Calculated properties

We ran DFT (PBEsol) on Li2SiS3 in No. 36 and found that its lowest optical phonon at the zone centre (negative if imaginary) is 85.44 cm⁻¹, its mean electronic relative permittivity is 4.481 and its long-wavelength refractive index (mean over directions) is 2.117.
We ran MS-B86bl on LiTeO3F in No. 12 (remark: doubtful) and found that its hole mass (harmonic mean over directions) is 4.662 m_e.
We ran r2SCAN meta-GGA on Mg2ZnO3 in No. 71 and found that its formation energy is -2.55 eV/atom.
We ran HSE06 hybrid DFT on LiLuSTe in No. 156 and found that its formation energy is -1.72 eV/atom.
We ran HISS on La2TiNbGe2 in P-4m2 (+1% biaxial strain in the (001) plane) and found that its lowest optical phonon at the zone centre (negative if imaginary) is 83.26 cm⁻¹.
We ran r2SCAN meta-GGA on LiNbO3-type ZnSnO3 and found that its mean electronic relative permittivity is 4.324 and its long-wavelength refractive index (mean over directions) is 2.079.
We ran AM05 on Zr2Pt2GaSb in No. 122 (uniaxial strain ∥ [110]: +1.6%) and found that its calculated band gap is 0.99 eV.
We ran r2SCAN meta-GGA on TiNb2WN4 in No. 25 and found that its density of states within about 0.2 eV of the Fermi level is 0.171 states/eV per atom.
We ran PET-OMAD-S (machine-learned potential) on CsNaS in No. 187 and found that its lowest optical phonon at the zone centre (negative if imaginary) is 71.55 cm⁻¹, its mean lattice thermal conductivity at 300 K is 1.195 W/(m K), its lattice thermal conductivity across the c axis at 300 K is 1.360 W/(m K), its lattice thermal conductivity along the c axis at 300 K is 0.865 W/(m K) and its mean lattice thermal conductivity at 300 K with a single isotope of each element is 1.197 W/(m K).
When SrAg5 in No. 216 is calculated with PET-OMAD-S (machine-learned potential), the volume is 20.0 Å³/atom. Experiment gives SrAg5 (P6/mmm) a volume of 21.29 Å³/atom (diffraction).
When CsGaTe2 in No. 2 is calculated with HSE06 hybrid DFT, the mean electron effective mass is 0.51 m_e.
We ran r2SCAN meta-GGA on osbornite (TiN) (+2.4% (111) biaxial strain) and found that its density of states within about 0.2 eV of the Fermi level is 0.429 states/eV per atom, its mean Fermi velocity is 6.903 10⁵ m/s, its Drude plasma energy (mean over directions) is 7.597 eV, its Drude plasma energy (in the basal plane) is 7.487 eV, its Drude plasma energy (along c) is 7.813 eV and its resistivity times mean free path, ρλ (mean over directions) is 6.186 10⁻¹⁶ Ω m². In the lab, unstrained TiN (Fm-3m) shows a plasma energy of 7 eV.